First-principles data

SrLaV2O6 (P1) was studied in r2SCAN+U, where its largest atomic moment equals 1.34 μB, its magnetisation equals 0.00 T and its lead of parallel spins over the best other order equals -5.8 meV per magnetic atom.

NiZrS2 (C2/m) was studied in DFT (r2SCAN), where its volume equals 17.0 Å³ per atom.

Within DFT (r2SCAN), FeAsSe (Pmn21, #31) is found to have a largest atomic moment of 1.16 μB, a magnetisation of 0.00 T, a size of the spin polarisation at Fermi level of 0.0 % and a lead of parallel spins over the best other order of -26 meV per magnetic atom.

PbSO4 (Ama2, #40) was studied in hybrid DFT (HSE06), where its calculated band gap equals 5.52 eV.

Zr2PTe2 (R-3m) was studied in r2SCAN+rVV10, where its volume equals 25.2 Å³ per atom.

Within r2SCAN+U, MgNi6O7 (R-3, #148) is found to have a magnetic moment of 0.00 μB per atom.

HfTa2V6 (Imma, #74) was studied in DFT (PBE), where its shear modulus equals 25 GPa and its Young's modulus equals 71 GPa.

Cs2KAlP2 (Ibam, #72) was studied in DFT (r2SCAN), where its magnetic moment equals 0.00 μB per atom.

Within DFT (r2SCAN), GdCo2Ni2B4 (Pmmn) is found to have a formation energy of -0.41 eV per atom.

Within r2SCAN+U, TlCoCl4 (P1, #1) is found to have a density of 3.96 g/cm³, an energy above competing phases of 150 meV/atom and a states at Fermi level of 0.38 per eV per atom.

Experiment gives PrFeSi2 (Cmcm) a volume of 17.55 Å³/atom (diffraction). PrFeSi2 (Cmcm, #63) was studied in DFT (PBE), where its volume equals 17.7 Å³ per atom.

A15 V3As (Pm-3n) was studied in DFT (r2SCAN), where its density equals 7.27 g/cm³, its energy above competing phases equals -96 meV/atom, its cohesive energy equals 4.75 eV/atom and its states at Fermi level equals 0.40 per eV per atom.

Within DFT (r2SCAN), Cu2ZnB2S5 (P1, #1) is found to have a density of 4.12 g/cm³, an energy above competing phases of 38 meV/atom and a cohesive energy of 4.16 eV/atom.

LiHfIrSn (F-43m, #216) (start: HSE06) was studied in GW (G0W0@HSE06), where its calculated band gap equals 2.26 eV.

KNaO (P4/nmm) was studied in DFT (r2SCAN), where its formation energy equals -1.22 eV per atom.

Rb2CuInCl6 (Fm-3m, #225) was studied in r2SCAN+rVV10, where its density equals 3.70 g/cm³, its energy above competing phases equals 14 meV/atom and its cohesive energy equals 3.28 eV/atom.

ScNi2Ga (Fm-3m, #225) (compare: mixture) was studied in RPBE against the same mixture, where its energy in RPBE above the mixture of its competing phases equals 19 meV per atom.

CsCa2Br5 (I4/mcm, #140) (start: r²SCAN) was studied in G0W0@r2SCAN, where its least direct gap by G0W0 from r2SCAN equals 7.30 eV and its excess of the least direct gap over the band gap by G0W0 from r2SCAN equals 0.12 eV.

Experiment gives Cs2AgSbBr6 (Fm-3m) a band gap of 1.64 eV (double perovskite, indirect). Cs2AgSbBr6 double perovskite (Fm-3m, #225) was studied in HSEsol, where its calculated band gap equals 1.40 eV.

RbHgSbSe3 (P21/c, #14) was studied in r2SCAN+rVV10, where its formation energy equals -0.63 eV per atom.

Li2TaN2F (Pmmn, #59) was studied in DFT (r2SCAN), where its magnetic moment equals 0.00 μB per atom.

CsCl-type GdCd was studied in DFT (r2SCAN), where its bulk modulus equals 57 GPa.

ZnPtO2 (P42/mmc, #131) was studied in hybrid DFT (HSE06), where its calculated band gap equals 1.78 eV.

Hg5Sb2Te3 (Pmma) (no spin) was studied in DFT (r2SCAN), where its density equals 7.71 g/cm³, its cohesive energy equals 1.50 eV/atom and its states at Fermi level equals 0.03 per eV per atom.